Calculated properties

r²SCAN+rVV10 predicts that orthorhombic Bi2Se3 (bismuth selenide) in Pnma, orthorhombic (-2.4% equibiaxial strain in (010)) has a calculated VBM–CBM gap of 0.94 eV. When unstrained Bi2Se3 (tetradymite, R-3m) is measured, the band gap is 0.27 eV (298 K).

PET-OMat-S (machine-learned potential) gives Ag2CuIn in P3m1 (+2.25% shear strain between [11-20] and [0001]) an elastic strain energy of 0.943 meV atom⁻¹ and a shear component of the stress tensor of 0.733 GPa.

DFT-PBE predicts that α-GeTe in R3m (+2.25% biaxial strain in the (0001) plane) has a strain perpendicular to the (0001) plane of -2.132 %.

PET-OMat-S (machine-learned potential) gives tetragonal FeCo2Ni in P4/mmm, tetragonal a VRH shear modulus G of 82.55 GPa, a VRH Young's modulus of 213.8 GPa, a C11 of 235.9 GPa, a C12 of 151.3 GPa, a C13 of 143.8 GPa and a C33 of 215.8 GPa.

r²SCAN+SOC predicts that trigonal HfTiTa2Nb2C6 in P3m1, trigonal has a N(E) within ~0.4 eV of E_F of 0.288 states/eV per atom.

DFT-PBE gives Ni3Fe in R-3m a V/N of 11.1 A^3/atom. In experiments on Ni3Fe (Pm-3m), the volume is 11.14 Å³/atom (diffraction).

DFT-PBEsol predicts that tetragonal HfZrO4 (HZO) in P-4m2, tetragonal (under uniaxial strain of -1% in the [001] direction) has an elastic strain energy of 1.215 meV atom⁻¹ and a uniaxial stress (+ tensile, − compressive) of -3.300 GPa.

SCAN predicts that a 2D form of SnZrS4 has a calculated VBM–CBM gap of 0.60 eV.

DFT-PBEsol predicts that a sheet of Sn2SSe has a lowest Γ-point phonon frequency excluding acoustic modes (imaginary reported as negative) of 43.07 1/cm.

DFT-PBE predicts that S in P3221 has a calculated direct gap E_g,dir of 2.615 eV.

DFT (LDA) predicts that tetragonal Ca2RuNbO6 in I4/m, tetragonal (remark: doubtful: it includes the strain energy of another functional's geometry) has a formation energy from the elements of -2.74 eV atom⁻¹.

LAK predicts that Ru2IrNi in P2/m has a calculated VBM–CBM gap of 0.00 eV.

GFN1-xTB (tight binding) predicts that Ti3CN2 in P-3m1 (remark: without LO-TO splitting) has a highest phonon wavenumber at q = 0 (without LO–TO splitting) of 502 1/cm.

DFT-PBEsol predicts that monoclinic Hf2GeSiO8 in C2, monoclinic has a mean Hf-site bond distance (CN = 4) of 1.923 angstrom.

HSE06@PBE predicts that a 2D form of Pb3ICl5 has a calculated direct gap E_g,dir of 3.751 eV.

MACE-MPA-0 (machine-learned potential) gives cubic BaSrHfTiO6 in F-43m, cubic a V/N of 13.6 A^3/atom.